First-principles data

r²SCAN gives SrAu2F8 in I422 a one-dimensional r.m.s. amplitude of vibration of strontium atoms at 0 K of 0.044 Å, a one-dimensional r.m.s. amplitude of vibration of gold atoms at 0 K of 0.036 Å and a one-dimensional r.m.s. amplitude of vibration of fluorine atoms at 0 K of 0.070 Å. HSE06 with spin–orbit coupling predicts that holes in Ba2ZnGe2O7 in P-421m (remark: The holes are so heavy that they may hop rather than move in bands, which the calculation assumes) has a S (900 K, doping 1e+18 cm⁻³) of 830 uV/K, a S (900 K, doping 1e+19 cm⁻³) of 632 uV/K, a S (900 K, doping 1e+20 cm⁻³) of 434 uV/K and a S (900 K, doping 1e+21 cm⁻³) of 238 uV/K. r²SCAN predicts that BaAg2MnS4 in I222 has a one-dimensional r.m.s. amplitude of vibration of silver atoms at 298 K of 0.161 Å, a one-dimensional r.m.s. amplitude of vibration of barium atoms at 298 K of 0.121 Å, a one-dimensional r.m.s. amplitude of vibration of manganese atoms at 298 K of 0.137 Å and a one-dimensional r.m.s. amplitude of vibration of sulfur atoms at 298 K of 0.131 Å. r2SCAN with HSE06 band edges predicts that O-site N (N_O) in Hf3ZrO8 in I-42m (site 8i at 0.25 0.25 0.1, in the growth that favours it most) (remark: further charges may be stable) has a formation energy ΔEf with the Fermi level at the center of the bandgap of 1.18 eV. r²SCAN gives HfTi2Pd4Sb4 in I-42m (remark: signs depend on the cell's orientation) a r41 (ionic) of -0.50 pm/V and a r63 (ionic) of -0.60 pm/V. r²SCAN predicts that an a-TiO1.71N0.19/InGaP2 stack (remark: a learned potential made the glass; this method failed its lab check) has a dielectric layer mass density of 3.338 g/cm3 and an optical permittivity of the dielectric of 4.990. r²SCAN gives HfIrZn11 in C2/m a main component Vzz of the EFG tensor at Hf of -9.14 ×10²¹ V/m², an EFG asymmetry (Hf) of 0.71, a Hf NQCC (absolute value) of 745 MHz, a highest-frequency Hf NQR line of 151 MHz, a main component Vzz of the EFG tensor at Ir of -4.22 ×10²¹ V/m² and an EFG asymmetry (Ir) of 0.99. r²SCAN gives Ca3Ag2AuIn3 in P-62m a main component Vzz of the EFG tensor at Au of 2.00 ×10²¹ V/m², an EFG asymmetry (Au) of 0.00, an Au NQCC (absolute value) of 26.4 MHz and a highest-frequency Au NQR line of 13.2 MHz. r2SCAN+rVV10 gives the 197Au Mössbauer spectrum of C12H20AuF6N4Sb in P-1 an Au Mössbauer ΔEQ of -6.50 mm/s, a main component Vzz of the EFG tensor at Au of -60.6 ×10²¹ V/m² and an EFG asymmetry (Au) of 0.26. HSE predicts that YVO3 in P21/c has a computed minimum vertical gap between the valence and conduction bands of 2.80 eV. In experiments on YVO3 (orthorhombic distorted perovskite, Pnma), the band gap is 1.6 eV (single crystal, spectroscopic ellipsometry). r2SCAN with HSE06 band edges predicts that Al-site Si (Si_Al) in hexagonal strontium monoaluminate in P63 (site 6c at 0.02 0.34 0.7) has a (−1/+1) thermodynamic transition level below the conduction band edge of 0.19 eV. r2SCAN with spin–orbit coupling predicts that holes in Ba5In4Te4S7 in Imm2 has a maximum power factor divided by relaxation time at 300 K of 3.1 ×10¹⁰ W/(m K² s), a maximum power factor divided by relaxation time at 600 K of 5.6 ×10¹⁰ W/(m K² s) and a maximum power factor divided by relaxation time at 900 K of 7.7 ×10¹⁰ W/(m K² s).